Computed values

* Ag4SiGeS6 [Cm, no. 8], at 4 GPa: DFT-r2SCAN electron band mass 0.28 mₑ
* Fe2NbBa3S9 [P-3m1, no. 164], at 2 GPa: DFT-HSE06 V/N 21.8 Å³/atom
* ZnS [P63mc, no. 186], at 2.5 GPa: DFT-r2SCAN V/N 19.0 Å³/atom [lab value: ZnS (10-layer polytype, P63mc) at ambient pressure: volume = 19.76 Å³/atom (diffraction)]
* Zn7MgO8 [Cm, no. 8], (100) in-plane biaxial strain of -1.6%: DFT-PBEsol V/N 11.7 Å³/atom
* NbBiO4 [Cmc21, no. 36], (001) in-plane biaxial strain of +0.75%: DFT-PBEsol V/N 13.8 Å³/atom [lab value: unstrained NbBiO4 (P-1): volume = 13.55 Å³/atom (diffraction)]
* SnAg2SrS4 [I222, no. 23]: MS0 V/N 24.6 Å³/atom
* MgZn2HgS4 [I-4]: DFT-r2SCAN V/N 21.8 Å³/atom
* GeIn2S2Te2 [Pmm2, no. 25], at 0.5 GPa: rev-vdW-DF2 computed electronic band gap 0.00 eV
* Al2Ga5As5Sb2 [R3m, no. 160]: DFT-PBEsol heat of formation -0.25 eV per atom
* GaPtTiLi [F-43m, no. 216], fixed LiZrPtGa cell: DFT-r2SCAN absorption edge at α = 10 μm⁻¹ 1.531 eV, 589 nm reflectivity 63.74 %, n(589 nm) 4.068, extinction coefficient κ (λ = 589 nm) 4.381, n(193 nm) 1.163, extinction coefficient κ (λ = 193 nm) 2.111
* SiGeC2 [P3m1, no. 156], at 8 GPa: mBJ computed electronic band gap 2.64 eV
* GaAlPd2Mg6 [Pmm2, no. 25], [010] axis strained uniaxially by +1%: HSE12s (remark: doubtful) E(ε) − E(0) 0.436 meV/atom